First-principles data

rock salt CdS (Fm-3m, cubic), uniaxial strain ∥ [111]: -0.5% | PBE0 | calculated smallest direct gap: 3.188 eV [expt.: unstrained CdS (P63mc): band gap = 2.42 eV]
F6InNaRb2 (I4/m, tetragonal), +3.6% equibiaxial strain in (110), other strain components zero | hybrid DFT (HSE06) | calculated smallest direct gap: 7.496 eV
MgN2Si (Cm, monoclinic) | B3PW91 | calculated smallest direct gap: 4.214 eV [expt.: MgN2Si (Pna21): smallest direct gap = 6.35 eV (film, optical transmittance)]
PSi (R3m, rhombohedral), at 4 gigapascals | HSE12s (remark: doubtful: the gap is so narrow that the bands may be crossed or inverted) | calculated smallest direct gap: 2.464 eV [expt.: PSi (Cmc21) at ambient pressure: band gap = 1.71 eV]
HfMgNa2Te4 (P2/m, monoclinic) | HISS | calculated smallest direct gap: 1.190 eV | hole mass (harmonic mean over directions): 0.325 m_e
ordered Cd0.5Zn0.5S0.5Se0.5 (P6_3mc, hexagonal), in the MgZnSSe lattice | M05-2X | calculated smallest direct gap: 4.800 eV [expt.: Cd0.5Zn0.5S0.5Se0.5 (wurtzite, P63mc): band gap = 2.43 eV (film, 300 K, optical transmission)]
Ba2HN (P-3m1, trigonal) | DFT-PBEsol | calculated smallest direct gap: 1.450 eV
Rb2AsI5 (I4mm) | DFT (r2SCAN) | calculated smallest direct gap: 2.386 eV
ordered In0.5Ga0.5N (R-3m, rhombohedral), under biaxial strain of +0.8% in the (10-10) plane | LAK | calculated smallest direct gap: 1.374 eV [expt.: In0.5Ga0.5N (alloy, wurtzite, P63mc): band gap = 1.75 eV (film, 295 K, optical absorption)]
ordered Sn0.125Si0.875 (Pmm2, orthorhombic) | evGW0@r2SCAN | calculated smallest direct gap: 0.964 eV
GeO5Sr3 (P-43m, cubic), at 10 gigapascals | DFT (r2SCAN) | calculated smallest direct gap: 3.033 eV
In2N5Sc2Y (R-3m, rhombohedral) | GW (G0W0@r2SCAN) | calculated smallest direct gap: 2.031 eV
AlLa2LuS6 (R3, rhombohedral) | DD-RSH-CAM | calculated smallest direct gap: 3.648 eV
Hg2Mg3S6Zn (P3m1, trigonal) | hybrid DFT (HSE06) | calculated smallest direct gap: 1.579 eV
MgNa2S4Si (I-42m, tetragonal) | DD-r2SCANH | calculated smallest direct gap: 5.607 eV
Zn4AsPN6 (Cm) | MVS | calculated smallest direct gap: 3.287 eV